Computed values

1. trigonal GeBi₄Te₇ (space group #164): rev-vdW-DF2 volume 33.3 Å³ per atom
2. cubic AgF (space group #221), -1% biaxial strain in the (001) plane: GGA-PBEsol volume 12.8 Å³ per atom [lab value: unstrained AgF (Fm-3m): volume 14.89 Å³/atom (diffraction)]
3. monoclinic TaBiS₅ (space group #6): GGA-PBEsol (remark: doubtful: it relaxed to a cell whose proportions differ from the given one's by over 8%) volume 26.3 Å³ per atom
4. trigonal TiCr₂Ta₃C₆ (space group #143): SevenNet-0 (machine-learned potential) volume 11.0 Å³ per atom
5. rhombohedral SnSi₄ (space group #160), +2.4% biaxial strain in the (0001) plane: GFN1-xTB (tight binding) volume 24.5 Å³ per atom
6. orthorhombic GeSi₃ (space group #25), at 2 GPa: GFN1-xTB (tight binding) volume 22.0 Å³ per atom
7. ZrSiO4 (space group P63mc): PET-MAD-S 1.6 (machine-learned potential) volume 23.2 Å³ per atom [lab value: ZrSiO4 (I41/amd): volume 10.90 Å³/atom (diffraction)]
8. orthorhombic Pb₂ZrSiO₆ (space group #38): r²SCAN volume 13.4 Å³ per atom
9. tetragonal LaCuOSe (space group #129), -1.5% biaxial strain in the (110) plane: PET-MAD-S 1.6 (machine-learned potential) volume 17.8 Å³ per atom [lab value: unstrained LaCuOSe (P4/nmm): volume 18.19 Å³/atom (diffraction)]
10. rhombohedral InB₃P₂Sb₂ (space group #160): GGA-PBE volume 18.5 Å³ per atom
11. orthorhombic SnSeO₄ (space group #62): MACE-MPA-0 (machine-learned potential) volume 17.0 Å³ per atom
12. D022 TaAl₃ (space group #139): r²SCAN volume 15.6 Å³ per atom [lab value: volume 15.75 Å³/atom (293 K, diffraction)]
13. alpha-WP₂, +3% uniaxial strain along [001]: GGA-PBEsol volume 14.7 Å³ per atom [lab value: unstrained WP2 (C2/m): volume 14.60 Å³/atom (diffraction)]
14. AuO2 (space group Cmcm): r2SCAN+rVV10 volume 13.0 Å³ per atom
15. orthorhombic NiGe (space group Pnma): PET-OMAD-S (machine-learned potential) volume 13.1 Å³ per atom [lab value: volume 13.40 Å³/atom (diffraction)]
16. trigonal Li₂Sr₂Mg₂O₅ (space group #164): SCAN volume 11.6 Å³ per atom